tetragonal Ge3Si2 in I4_1/amd by AM05 -> computed band gap 0.38 eV [lab value: Si0.4Ge0.6 (alloy, amorphous): optical gap 1.41 eV (film, hydrogenated alloy)]
hexagonal Al5C3N in P6_3mc, +2% biaxial strain in (0001), no Poisson relaxation by PBEsol (remark: without LO-TO splitting) -> top optical phonon 851 cm⁻¹ [lab value: unstrained Al5C3N (P63mc): highest zone-centre phonon 855 cm⁻¹ (powder, Raman backscattering)]